Simulation summary

PBEsol gives the (110) surface plane of orthorhombic IrNiSi2 (Pmm2, #25) (slab thickness = 6.7 Å) an average DOS within approximately ±0.2 eV of the Fermi level of 0.403 states/eV per atom. LDA predicts that double perovskite Ba2LiO6Os (remark: doubtful) has an average DOS within approximately ±0.4 eV of the Fermi level of 0.371 states/eV per atom. PBEsol predicts that the (110) surface plane of orthorhombic Al3NbPt2 (Pmc21, #26) (slab thickness = 7.4 Å) (remark: doubtful: it includes the strain energy of another functional's geometry) has a surface energy of 1.6 J m⁻². r²SCAN predicts that the (0001) surface plane of trigonal tellurium (P3221, #154) (slab thickness = 7.9 Å) (remark: doubtful: it includes the strain energy of another functional's geometry) has a surface energy of 0.7 J m⁻². PBE gives rhombohedral AlAsGaSb (R3m, #160) a calculated widest gap in the density of states around EF of 0.235 eV and a calculated HOMO-LUMO gap of 0.235 eV. HSE06@PBE gives the H_i^{×} defect in fluorite-type strontium difluoride (24-site supercell) a calculated widest gap in the density of states around EF of 5.177 eV, a calculated HOMO-LUMO gap of 5.177 eV, a total spin moment per cell of 1 μB and a maximum local spin moment of 0.258 μB. PBEsol predicts that orthorhombic CN4Si2 (Aea2, #41) (remark: doubtful) has a formation energy from the elements of -0.8 eV per atom. PET-OMAD-S (machine-learned potential) predicts that Ti2CSi (P21/m) has a shear modulus (VRH average) of 94.11 GPa and a polycrystalline Young's modulus (Hill) of 237.8 GPa. PBE+D3(BJ) predicts that the (001) surface plane of monoclinic KO2Sb (C2/c, #15) (slab thickness = 11.5 Å) has a calculated minimum direct band gap of 1.847 eV. PBE predicts that tetragonal rutile vanadium(IV) oxide has an average DOS within approximately ±0.2 eV of the Fermi level of 0.784 states/eV per atom. PBE predicts that the (0001) surface plane of hexagonal lutecium (Lu) (P63/mmc, #194) (slab thickness = 16.1 Å) has a calculated VBM–CBM gap of 0.0 eV. Measurements on bulk Lu (P63/mmc) find a band gap of 0 eV (a metal, no gap). PBE+D3(BJ) predicts that an ultrathin sheet of rhombohedral PbSeTeZn (R3m, #160) (1-layer) has a cleavage energy of 0.3 J m⁻². optB88-vdW gives an ultrathin sheet of orthorhombic S3SeSn2 (Pmc21, #26) (2 monolayers) (remark: doubtful) a CBM depth below vacuum of 5.8 eV. PBE+D3(BJ) predicts that a sheet of 1T-TaS2 (P-3m1) (2 layers) has a cleavage energy of 0.6 J m⁻². r²SCAN predicts that the (110) surface plane of orthorhombic AlCuNi2 (Pmm2, #25) (slab thickness = 8.3 Å) has a calculated VBM–CBM gap of 0.0 eV. PBE gives the (100) surface of TiO2-II (Pbcn) (6.8 Å film) (remark: doubtful: it includes the strain energy of another functional's geometry) a surface energy of 1.2 J m⁻². As measured, TiO2 (rutile, P42/mnm) has a mean surface energy of 2.2 J/m² (anhydrous surface). r²SCAN predicts that orthorhombic La3Pb7 (Cmmm, #65) has a mean atomic volume of 31 A^3/atom. PBE+D3(BJ) predicts that an ultrathin sheet of trigonal SSeTi (P3m1, #156) (2 monolayers) has an E_vac − EF of 5.4 eV. r²SCAN predicts that the (100) surface plane of orthorhombic HfNiSi2 (Pmn21, #31) (slab thickness = 3.8 Å) has an E_vac − EF of 4.4 eV. PBEsol predicts that the As_Sb defect in cubic copper manganese antimonide (MnCuSb) (F-43m, #216) (1 in every 8 substituted) (remark: not the ground state) has a lattice parameter along the a axis of 5.943 angstrom, an average of the 4 shortest interatomic distances from the doping site of 2.485 angstrom and a change in cell volume per atom of -1.511 %. PBE0@PBE predicts that the (100) surface plane of low cristobalite (silicon(IV) oxide) (slab thickness = 7.6 Å) has an ionisation energy of 9.8 eV. Experiment gives SiO2 (amorphous) an ionisation energy of 9.4 eV. PBEsol predicts that rhombohedral MnO3Zr (R3c, #161) (remark: not the ground state) has a formation energy from the elements of -2.7 eV per atom. LDA gives an ultrathin sheet of monoclinic Mo2SSe3 (Cm, #8) (1-layer) (remark: doubtful) an ionisation energy of 5.5 eV. r²SCAN gives the V_Bi^{×} defect (site 3 of 3) in trigonal AsBi3Ca2Mg4 (P3m1, #156) (30-site supercell) (remark: doubtful) a total spin moment per cell of 0.444 μB and a maximum local spin moment of 0.017 μB.